Formula, Symmetry, System, Functional, Volume per atom [Å3/atom], experiment
orthorhombic Si4TaTi3, #47, -, DFT-r2SCAN, 14.8, -
Mg2Pb, Fm-3m, at 2 GPa, MS2, 25.4, "Mg2Pb (Fm-3m) at ambient pressure: volume = 26.38 Å³/atom (293 K, diffraction)"